{"formula": "TaNb5S6", "sg": "#162", "xc": "rSCAN", "DOS within ~0.4 eV of EF [states/eV per atom]": 0.599}
{"formula": "icosahedral boron arsenide (B6As)", "xc": "DFT-HSE06", "calculated VBM–CBM gap [eV]": 3.41, "experiment": "band gap = 3.47 eV"}
{"formula": "ordered Cs2Cd0.5Hg0.5Br", "sg": "#38", "xc": "AM05", "DOS within ~0.4 eV of EF [states/eV per atom]": 0.406}
{"formula": "NbTa2W3", "sg": "#123", "xc": "DFT-HSE06", "DOS within ~0.2 eV of EF [states/eV per atom]": 0.615}
{"formula": "ordered Ga0.2Al0.8As0.2Sb0.8", "sg": "#160", "case": "+1.5% biaxial strain in the (0001) plane", "xc": "TM", "remark": "doubtful: the cell isn't fully relaxed", "energy relative to the unstrained structure [meV atom⁻¹]": 4.692, "mean in-plane normal stress in the tension-positive convention [GPa]": 1.703}
{"formula": "HfPtPd2", "sg": "#123", "xc": "DFT-HSE06", "DOS within ~0.2 eV of EF [states/eV per atom]": 0.095, "shear modulus (VRH average) [GPa]": 104.9, "E_Hill [GPa]": 269.9, "single-crystal elastic constant C11 [GPa]": 329.5, "single-crystal elastic constant C12 [GPa]": 162.7, "single-crystal elastic constant C13 [GPa]": 148.6}
{"formula": "NbPdGa", "sg": "#187", "xc": "DFT-HSE06", "calculated VBM–CBM gap [eV]": 0.00}
{"formula": "Ag2SeI4", "sg": "#87", "xc": "GFN1-xTB (tight binding)", "lowest Γ-point phonon frequency excluding acoustic modes (imaginary reported as negative) [cm-1]": 37.52}
{"formula": "ordered Sr0.5Ca0.5W0.5Mo0.5O4", "sg": "#82", "xc": "DD-RSH-CAM+SOC", "calculated VBM–CBM gap [eV]": 7.20}
{"formula": "LiNbO3-type MgSiO3", "case": "at 3 GPa", "xc": "DFT-r2SCAN", "volume change [%]": -1.192}
{"formula": "YHfB4", "sg": "#191", "xc": "OFR2", "formation energy [eV atom⁻¹]": -0.87}
{"formula": "Ag2Te", "sg": "#194", "xc": "DFT-HSE06", "atomic volume [Å^3/atom]": 25.7, "experiment": "Ag2Te (P21/c): volume = 22.58 Å³/atom (295 K, diffraction)"}
{"formula": "Mg2VI6", "sg": "#162", "xc": "rVV10", "atomic volume [Å^3/atom]": 33.8}
{"formula": "MoNi3", "sg": "P63/mmc", "xc": "MACE-MPA-0 (machine-learned potential)", "atomic volume [Å^3/atom]": 12.0, "experiment": "MoNi3 (Pmmn): volume = 11.90 Å³/atom (diffraction)"}
{"formula": "ScGa2", "sg": "#191", "xc": "DFT-PBEsol", "remark": "without LO-TO splitting", "highest phonon wavenumber at q = 0 (without LO–TO splitting) [cm-1]": 250}
{"formula": "Y2InCu3", "sg": "#99", "xc": "DFT (LDA)", "remark": "doubtful: it includes the strain energy of another functional's geometry", "formation energy [eV atom⁻¹]": -0.18}
{"formula": "HfPt2Au", "sg": "#123", "xc": "MACE-MPA-0 (machine-learned potential)", "bulk modulus K [GPa]": 220}
{"formula": "wurtzite SiGe", "sg": "P63mc", "case": "at 1 GPa", "xc": "MS0", "atomic volume [Å^3/atom]": 20.9}
{"formula": "CsTaOBrCl3", "sg": "#1", "xc": "HSE06+D3(BJ)", "formation energy [eV atom⁻¹]": -2.00}
{"formula": "RbLi2InBr5Cl", "sg": "#1", "case": "at 4 GPa", "xc": "DFT-r2SCAN", "lattice constant a [Å]": 6.418, "b-axis lattice constant [Å]": 6.517, "cell length c [Å]": 8.046, "density [g/cm³]": 4.043, "mean nearest-neighbor separation [Å]": 2.586, "minimum first-shell distance around Rb [Å]": 2.974}
{"formula": "NbCo3Si4", "sg": "#146", "xc": "DFT-r2SCAN", "density [g/cm³]": 6.503, "mean nearest-neighbor separation [Å]": 2.317, "lattice constant a [Å]": 6.407, "cell length c [Å]": 8.232, "average of the 13 shortest interatomic distances from the Nb site [Å]": 2.671}
{"formula": "Zr4CdGa", "sg": "#97", "xc": "rev-vdW-DF2", "DOS within ~0.2 eV of EF [states/eV per atom]": 1.134}
{"formula": "Na2LiTaS4", "sg": "#111", "xc": "DFT-HSE06", "calculated VBM–CBM gap [eV]": 4.20}
{"formula": "Cs2BiOF5", "sg": "#107", "case": "on the lattice of Cs2VOF5", "xc": "DFT-PBEsol", "calculated smallest valence-to-conduction band gap at the same k-point [eV]": 1.667}